r2SCAN+D4 gives Ag2WO4 [Pnn2] an average volume per atom of 13.3 Å³/atom.

r2SCAN+D3 gives rock-salt lanthanum phosphide a heat of formation of -1.83 eV per atom. When it is measured, the formation enthalpy is -72.2 kcal/mol, or -1.57 eV/atom (NaCl type).

LAK gives tetragonal zircon bismuth vanadate a heat of formation of -2.16 eV per atom.

rVV10 predicts that α-cesium chloride [Pm-3m] has a heat of formation of -2.19 eV per atom. Experiment gives it a formation enthalpy of -433 kJ/mol (298 K).

optB88-vdW gives barium manganite [P6_3mc] (remark: in its own antiferromagnetic order) a net magnetization of 0.00 μB/atom.

PBE0 gives strontium lithium nitridoaluminate [P-1] (using the r²SCAN-relaxed structure) a calculated direct band gap of 5.12 eV.

r2SCAN0 predicts that klockmannite copper(II) selenide has a cell parameter a of 3.996 Å and a c-axis lattice parameter of 17.292 Å. When it is measured, a = 3.94, c = 17.25 Å (covellite type (B18)).

PBE+D3 gives MoPt [Pmma] an average volume per atom of 14.9 Å³/atom.

optB86b-vdW gives defect stannite HgIn2Te4 a calculated band gap of 0.34 eV. In the lab, it shows a band gap of 0.9 eV (defect stannite, single crystal, 300 K, direct, E perpendicular to c, electroreflectance).

rVV10 gives Y2Mo4O15 [P2_1/c] a cell parameter a of 6.859 Å, a unit-cell parameter b of 9.679 Å, a c-axis lattice parameter of 10.616 Å and an angle between the a and c axes of 105.70 °. Measurements on Y2Mo4O15 (P21/c) find a = 6.811, b = 9.583, c = 10.512 Å (monoclinic, single crystal, 293 K, single-crystal X-ray diffraction, on the paper's own axes).

r2SCANh predicts that monoclinic europium phosphate has a net magnetization of 1.00 μB/atom.

optB86b-vdW gives LaAgSb2 [P4/nmm] a cell parameter a of 4.413 Å and a c-axis lattice parameter of 10.760 Å. Experiment gives it a = 4.391, c = 10.848 Å (tetragonal ZrCuSi2-type, powder XRD).